Simulation summary

Pb<sub>2</sub>CdMgO<sub>4</sub> (No. 6) (+5.4% shear, axes [001] and [010]) was studied in PBE (remark: without LO-TO splitting), where its top optical phonon equals 558 cm-1.
PbMg (No. 51) was studied in PBE (remark: without LO-TO splitting), where its top optical phonon equals 156 cm-1.
Within PET-OMAD-S+D3(BJ) (machine-learned potential), cubic zinc sulphide (+2% isotropic strain within the (111) plane) (remark: without LO-TO splitting) is found to have a top optical phonon of 284 cm-1. Experimentally, unstrained ZnS (F-43m) has a highest zone-centre phonon of 277 cm⁻¹ (Raman scattering at room temperature).
Within r2SCAN, GeSi2 (Imma) (at 6 GPa) (remark: without LO-TO splitting) is found to have a top optical phonon of 538 cm-1.